First-principles data

r2SCAN, Reuss's bound at 300 K run on scandium titanium nitride ScTi₄N₅ (Immm, #71) finished: B_R (300 K, r2SCAN) = 264.9 GPa
Meep, on r2SCAN run on Sc₂Pd intermetallic (Fd3̄m, #227) finished: ER of the wire-grid polarizer (WGP) at 365 nm = 26.4 dB, wire grid polarizer transmission (365 nm) = 65 %
r2SCAN+rVV10 run on MgPt₂Sn₂ intermetallic (Pmmn, #59) finished: heat of formation = -0.6 eV per atom
r2SCAN+rVV10, harmonic run on potassium silver sulfide KAg₃S₂ (Fd3̄m, #227) finished: lowest zone-center optical phonon frequency from r2SCAN (imaginary modes shown as negative) = -22 1/cm, r2SCAN maximum zone-center phonon frequency without the nonanalytic correction = 313 1/cm, lowest phonon frequency at cell-doubling wave vectors from r2SCAN (negative values denote imaginary modes) = -21 1/cm, most negative vibrational frequency with the r2SCAN meta-GGA (0 if all frequencies are real) = -22 1/cm, upper limit of the r2SCAN phonon spectrum = 323 1/cm
r2SCAN+rVV10 run on CuHg2BSe4 (I-42m), (102) surface finished: VBM depth below vacuum = 5.2 eV
r2SCAN+U run on Sn₃Al₂Co₃Mg₄O₁₆ (Cm, #8) finished: calculated bandgap = 2.1 eV
r2SCAN+rVV10 run on SnS (Cmcm) finished: V/N = 29 A^3/atom [observed: SnS (Pnma): volume 24.54 Å³/atom (diffraction)]
DFT (PBEsol) run on RhCu2Ga7 (P4/mnc), compare: mixture finished: PBEsol equilibrium volume = 15.16 A^3/atom, formation energy calculated with the PBEsol functional = -0.245 eV per atom
DD-RSH-CAM with spin-orbit coupling run on Na3AlAs2 (Ibam) finished: calculated bandgap difference (lowest direct − fundamental, DD-RSH-CAM) = 0.09 eV
HSE06+D3 run on IOF₃ (P2₁2₁2₁, #19) finished: V/N = 16 A^3/atom
r2SCAN+U run on Li5NiMn2O8 (C2/m) finished: heat of formation = -2.0 eV per atom
isotropic Eliashberg theory in r2SCAN run on barium zinc germanide Ba₂Zn₆Ge₃ (P6̄2m, #189) finished: superconducting critical temperature T_c (isotropic Migdal–Eliashberg, r2SCAN, with any spin–orbit coupling correction) = 2.0 K
TASK run on InMg₂PN₄ (Pmn2₁, #31) finished: calculated TASK band gap indirectness (E_dir − E_g) = 0.00 eV
HSE06 hybrid DFT run on neodymium sulfide Nd₂S₃ (Pnma, #62) finished: phonon thermal conductivity along a at 300 K from the BTE with HSE06 force constants = 2.63 W m-1 K-1, lattice thermal conductivity along the b axis at 300 K from the Boltzmann transport equation with HSE06 = 4.08 W m-1 K-1, lattice thermal conductivity along the c axis at 300 K (BTE, HSE06) = 2.59 W m-1 K-1, MFP below which phonons contribute 50% of κ_lat at 300 K (HSE06, BTE) = 24.0 nm, directionally averaged lattice thermal conductivity κ_L of the isotopically pure crystal at 300 K from the HSE06 phonon BTE = 3.14 W m-1 K-1, four-phonon scattering fraction for heat-carrying phonons at 300 K (BTE, HSE06) = 5.5 % [observed: thermal conductivity 2.26 W/(m K) (α, 300 K), thermal conductivity 2.26 W/(m K) (α, 300 K, approximate)]
r2SCAN meta-GGA run on HfCrB4 (P6/mmm) finished: maximum local magnetic moment = 2.14 μB, volume magnetization μ_0M = 0.46 T, spin polarization ratio at the Fermi energy (absolute value) = 57 %, energy advantage of parallel spin alignment over the best alternative arrangement = 34 meV per magnetic atom
r2SCAN with the coupling to phonons run on gold arsenide AuAs₂ (C2/c, #15) finished: electronic specific heat coefficient γ calculated with r2SCAN = 4.89 mJ/(mol K²)